Calculated properties

At the r2SCAN level, PdAu2Se (Cmcm) shows a theoretical band gap of 0.00 eV. According to GW (G0W0 from PBE), Y4C2SeS (R3m) (2 + 2 superlattice) has a theoretical band gap of 0.71 eV. At the HSE06 level, LaBrClI (P1̄) (superlattice with a 2 + 2 repeat) shows a theoretical band gap of 3.97 eV. According to PBEsol, Hg₂Mg₄S₂Te₃Se (Cm) has a theoretical band gap of 0.26 eV. At the BLYP+U level, MgZnS2 (P3m1) (1 + 1 superlattice) shows a theoretical band gap of 2.29 eV. At the PBEsol0 level, SnGeSeTe (R3m) shows a theoretical band gap of 1.17 eV. According to PBEsol, Sr₂MgGa₇ (P4̄m2) has a theoretical band gap of 0.00 eV. At the r²SCAN50 level, LiCuSiS₃ (P1) (superlattice with a 2 + 2 repeat) shows a theoretical band gap of 5.54 eV. At the PBEsol level, Hf₂CoSb (P2₁/m) shows a theoretical band gap of 0.00 eV. At the HSE03 level, ZnInAsSe (R3m) shows a theoretical band gap of 0.82 eV. At the GW (G0W0 from r²SCAN) level, wurtzite GeC (P6₃mc) shows a theoretical band gap of 3.32 eV. At the HSE06 level, B1 HfN shows a theoretical band gap of 0.00 eV. Measurements on HfN (Fm-3m) find a band gap of 0 eV (a metal, no gap). According to mBEEF, IrPb₂ (Fm3̄m) has a theoretical band gap of 0.00 eV. At the PBEsol level, ordered Ta₂.₅Nb₂.₅Ru (P2/c) (superlattice with a 2 + 2 repeat) shows a theoretical band gap of 0.00 eV. According to HSE06, CaAsH (R3m) has a theoretical band gap of 1.16 eV. At the PBE0 level, NaInAs (C2/m) shows a theoretical band gap of 1.32 eV. At the HSE12s level, Zr3Ru2Ir (P4/mmm) shows a theoretical band gap of 0.00 eV. According to MS0, In₃GaTe₂S₂ (Pm) has a theoretical band gap of 1.05 eV. According to HISS, InBr (Fm3̄m) has a theoretical band gap of 1.93 eV. When InBr (Cmcm) is measured, the band gap is 2.13 eV (single crystal, 2 K, wavelength-modulated absorption). At the PBEsol level, Cu₆InSn (P4/mmm) (superlattice with a 1 + 1 repeat) shows a theoretical band gap of 0.00 eV. According to HSE06, Hg₄SrBi₂ (R3̄m) has a theoretical band gap of 0.00 eV. At the HSE06 level, half-Heusler TmPdSb (remark: doubtful: the run may have ended in a false, metastable or unconverged electronic or spin state) shows a theoretical band gap of 0.00 eV. When TmPdSb (F-43m) is measured, the band gap is 0.09 eV (single crystal, Arrhenius fit of resistivity). According to B3PW91, AlGaSe₃ (Pmm2) (superlattice with a 1 + 1 repeat) has a theoretical band gap of 2.21 eV. According to PBEsol, CoAuCuIn (P42/mmc) (remark: not the ground state; doubtful) has a theoretical band gap of 0.00 eV. According to PBEsol, Zn2Cd2SSeTe2 (P-4) (2 + 2 superlattice) has a theoretical band gap of 0.93 eV. According to r2SCAN, RbO (Cmce) has a theoretical band gap of 2.56 eV. According to GW (G0W0 from HSE06), BeCd2SSe2 (Imm2) has a theoretical band gap of 2.39 eV. According to r2SCAN, HgBiAs (R3m) (remark: doubtful: it relaxed to a cell whose proportions differ from the given one's by over 8%) has a theoretical band gap of 0.00 eV. According to LDA, YNiPtB₂C (Cmme) (superlattice with a 1 + 1 repeat) has a theoretical band gap of 0.00 eV. According to HSE06, Ti₄CoCuAl₄ (P4mm) (superlattice with a 2 + 2 repeat) has a theoretical band gap of 0.00 eV. At the HSE06 level, LiMgYAg (Pmm2) (superlattice with a 2 + 2 repeat) (remark: doubtful: it relaxed to a cell whose proportions differ from the given one's by over 8%) shows a theoretical band gap of 0.00 eV. At the LDA level, Ti₃Sn (Pm3̄m) shows a theoretical band gap of 0.00 eV.